* monoclinic ZnCu₂SiTeS₃ (Cm): HSE HSE06 maximum zone-center phonon frequency without the non-analytical term correction 498 cm-1, integrated molar absorption coefficient of the strongest IR line at the HSE06 level 550 km/mol per formula unit, summed intensity of all IR-active modes per unit volume with the HSE06 hybrid functional 13.66 km/mol per Å³, HSE06 intensity of the strongest IR band as a share of the total IR intensity 25 %
* orthorhombic Ti₂CaBaO₆ (Amm2): HSE HSE06 maximum zone-center phonon frequency without the non-analytical term correction 831 cm-1, integrated molar absorption coefficient of the strongest IR line at the HSE06 level 3186 km/mol per formula unit, summed intensity of all IR-active modes per unit volume with the HSE06 hybrid functional 106.40 km/mol per Å³, HSE06 intensity of the strongest IR band as a share of the total IR intensity 23 %, wavenumber of the most intense infrared band calculated with HSE06 249 cm-1
* GaAl2Te3 (C2/m): HSE06+D3 HSE06 maximum zone-center phonon frequency without the non-analytical term correction 436 cm-1, HSE06 intensity of the strongest IR band as a share of the total IR intensity 37 %, integrated molar absorption coefficient of the strongest IR line at the HSE06 level 372 km/mol per formula unit, summed intensity of all IR-active modes per unit volume with the HSE06 hybrid functional 5.78 km/mol per Å³, wavenumber of the most intense infrared band calculated with HSE06 271 cm-1
* monoclinic SbSe₂ (C2/m): HSE06+D3 (remark: relaxed again to a volume 9% smaller than its try's) HSE06 maximum zone-center phonon frequency without the non-analytical term correction 270 cm-1, HSE06 intensity of the strongest IR band as a share of the total IR intensity 41 %, integrated molar absorption coefficient of the strongest IR line at the HSE06 level 580 km/mol per formula unit, summed intensity of all IR-active modes per unit volume with the HSE06 hybrid functional 18.81 km/mol per Å³, wavenumber of the most intense infrared band calculated with HSE06 34 cm-1
* CuC2S2O6F6 (P-1): HSE06+D3 HSE06 maximum zone-center phonon frequency without the non-analytical term correction 1305 cm-1, HSE06 intensity of the strongest IR band as a share of the total IR intensity 24 %, integrated molar absorption coefficient of the strongest IR line at the HSE06 level 1738 km/mol per formula unit, summed intensity of all IR-active modes per unit volume with the HSE06 hybrid functional 32.22 km/mol per Å³
* monoclinic Cu₃NaF₇ (C2/c): HSE HSE06 maximum zone-center phonon frequency without the non-analytical term correction 571 cm-1, integrated molar absorption coefficient of the strongest IR line at the HSE06 level 382 km/mol per formula unit, summed intensity of all IR-active modes per unit volume with the HSE06 hybrid functional 15.92 km/mol per Å³, HSE06 intensity of the strongest IR band as a share of the total IR intensity 18 %, wavenumber of the most intense infrared band calculated with HSE06 447 cm-1
* A-site-ordered spinel Cr₄FeLiO₈: HSE HSE06 maximum zone-center phonon frequency without the non-analytical term correction 703 cm-1, integrated molar absorption coefficient of the strongest IR line at the HSE06 level 4329 km/mol per formula unit, summed intensity of all IR-active modes per unit volume with the HSE06 hybrid functional 66.18 km/mol per Å³, HSE06 intensity of the strongest IR band as a share of the total IR intensity 46 %, wavenumber of the most intense infrared band calculated with HSE06 461 cm-1
* CsLi2BS3 (Pnma): HSE06+D3 HSE06 maximum zone-center phonon frequency without the non-analytical term correction 913 cm-1, dS/dΩ of the strongest Raman line with ω > 50 cm⁻¹ (HSE06) 182.1 10⁻⁹ per cm and steradian, strongest-peak-to-total Raman area ratio A_peak/A_total (HSE06) 28 %, sum of HSE06 scattering efficiencies of all Raman peaks above 50 cm⁻¹ excluding longitudinal optical phonons 648.1 10⁻⁹ per cm and steradian
* tetragonal TbKTe₄ (P4/nbm): HSE HSE06 maximum zone-center phonon frequency without the non-analytical term correction 187 cm-1, dS/dΩ of the strongest Raman line with ω > 50 cm⁻¹ (HSE06) 28835.0 10⁻⁹ per cm and steradian, sum of HSE06 scattering efficiencies of all Raman peaks above 50 cm⁻¹ excluding longitudinal optical phonons 48180.6 10⁻⁹ per cm and steradian, strongest-peak-to-total Raman area ratio A_peak/A_total (HSE06) 60 %, position of the strongest Raman peak (HSE06) 176 cm-1
* orthorhombic Hg₃I₂ (Fdd2): HSE06+D3 HSE06 maximum zone-center phonon frequency without the non-analytical term correction 193 cm-1, dS/dΩ of the strongest Raman line with ω > 50 cm⁻¹ (HSE06) 17018.7 10⁻⁹ per cm and steradian, strongest-peak-to-total Raman area ratio A_peak/A_total (HSE06) 64 %, sum of HSE06 scattering efficiencies of all Raman peaks above 50 cm⁻¹ excluding longitudinal optical phonons 26638.8 10⁻⁹ per cm and steradian, position of the strongest Raman peak (HSE06) 83 cm-1
* orthorhombic Au₂BaSiS₄ (I222): HSE HSE06 maximum zone-center phonon frequency without the non-analytical term correction 512 cm-1, absolute Raman efficiency of the dominant line in the 150 to 450 cm⁻¹ window at the HSE06 level 593.3 10⁻⁹ per cm and steradian, HSE06 differential Raman cross section per unit volume summed over all non-LO lines between 150 and 450 cm⁻¹ 1197.6 10⁻⁹ per cm and steradian, HSE06 peak area of the strongest Raman mode in the 150–450 cm⁻¹ region, normalized to the area of the entire spectrum 39 %, dominant Raman peak position (HSE06, 150–450 cm⁻¹ window) 322 cm-1
* WS2 (R3m): HSE06+D3 HSE06 maximum zone-center phonon frequency without the non-analytical term correction 463 cm-1, dS/dΩ of the strongest Raman line with ω > 50 cm⁻¹ (HSE06) 2587.7 10⁻⁹ per cm and steradian, strongest-peak-to-total Raman area ratio A_peak/A_total (HSE06) 56 %, sum of HSE06 scattering efficiencies of all Raman peaks above 50 cm⁻¹ excluding longitudinal optical phonons 4581.7 10⁻⁹ per cm and steradian; vs measured: WS2 (P63/mmc): highest zone-centre phonon = 438 cm⁻¹ (at 300 K, by infrared reflectance, on a pressed pellet)
* orthorhombic Cd₃I₂ (Fddd): HSE06+D3 HSE06 maximum zone-center phonon frequency without the non-analytical term correction 213 cm-1
* tetragonal Al₂CuAgS₄ (I4̄2m): HSE HSE06 maximum zone-center phonon frequency without the non-analytical term correction 461 cm-1, integrated molar absorption coefficient of the strongest IR line at the HSE06 level 1544 km/mol per formula unit, summed intensity of all IR-active modes per unit volume with the HSE06 hybrid functional 17.40 km/mol per Å³, HSE06 intensity of the strongest IR band as a share of the total IR intensity 56 %, wavenumber of the most intense infrared band calculated with HSE06 412 cm-1
* orthorhombic TiLu₂O₅ (Cmcm): HSE HSE06 maximum zone-center phonon frequency without the non-analytical term correction 768 cm-1
* MnPdF6 (R-3): HSE HSE06 maximum zone-center phonon frequency without the non-analytical term correction 633 cm-1, integrated molar absorption coefficient of the strongest IR line at the HSE06 level 1824 km/mol per formula unit, summed intensity of all IR-active modes per unit volume with the HSE06 hybrid functional 32.48 km/mol per Å³, HSE06 intensity of the strongest IR band as a share of the total IR intensity 54 %, wavenumber of the most intense infrared band calculated with HSE06 570 cm-1